## triclinic FeMn8Sr8Na7H48 (P1, #1)
r2SCAN results
average volume per atom: 11.2 A^3/atom

## chalcopyrite GaCuTe2
the study of doping limits (r2SCAN, against HSE06's band edges) results
CBM energy minus n-type Fermi-level pinning energy: 0.611 eV
p-type doping limit relative to the valence band maximum: -0.38 eV

## orthorhombic Sn4NiSr (Cmcm, #63)
r2SCAN+rVV10 results
K_0: 61 GPa

## GeAs2Se4 (R-3m), Cr on As's site
the study of a defect (r2SCAN+rVV10, against HSE06's band edges) results
mid-gap defect formation energy in the most favourable chemical-potential limit: -0.27 eV
formation energy of the defect on its preferred site (Fermi level at midgap, most favourable chemical potentials): -0.27 eV

## monoclinic Ni4Li3SbO8 (C2/m, #12)
r2SCAN+rVV10 results
ΔE = E(FM) − E(lowest order, noncollinear included): 83 meV per magnetic atom

## CaFe2O4-type Ga2CaO4
G0W0@r2SCAN results
calculated electronic energy gap E_g in the G0W0 approximation: 5.79 eV

## tetragonal BeRu3V2 (P4/mmm, #123), (110) surface
r2SCAN results
work function φ: 4.85 eV

## tetragonal CdP2, Mg on the P site
the study of a defect (r2SCAN, along one configuration coordinate) results
FWHM of the defect emission band at 300 K: 0.26 eV
defect Huang-Rhys factor S: 12.3

## chalcopyrite SnZnAs2, (100) surface
r2SCAN results
E_surf: 0.71 J/m²

## Sn5SbTe4 (R-3m)
r2SCAN+rVV10 results
ΔE_f: -0.21 eV per atom

## rhombohedral B6P (R-3m, #166)
r2SCAN results
shear elastic modulus: 203 GPa
Young's modulus (Y): 460 GPa
measured: shear modulus 205 GPa (polycrystal, derived from nanoindentation modulus and X-ray bulk modulus), Young's modulus 454 GPa (polycrystal, nanoindentation)

## trigonal Al2Ga4O9 (P-3c1, #165)
G0W0@r2SCAN (with r2SCAN's spin-orbit coupling added) results
calculated min. direct gap (G0W0, incl. SOC): 6.59 eV
calculated direct QP gap minus fundamental QP gap (G_0W_0, SOC included): 0.16 eV

## hexagonal SnNi2 (P63/mmc, #194), He interstitial
r2SCAN results
binding energy (BE) of one additional He atom: -3.60 eV
change in cell volume induced by one extra helium atom: 11.6 Å³
net cell magnetic moment change ΔM for one added He atom: 0.00 μB

## B1 AlN
HSE06 results
calculated minimum direct band gap: 7.26 eV
measured: AlN (F-43m): smallest direct gap 5.93 eV (film, spectroscopic ellipsometry)

## tetragonal ThPrN2 (P4/mmm, #123)
r2SCAN results
shear elastic modulus: 95 GPa
Young's modulus (Y): 239 GPa

## Sc2SbS (Pnma), (111) surface
r2SCAN results
E_surf: 0.93 J/m²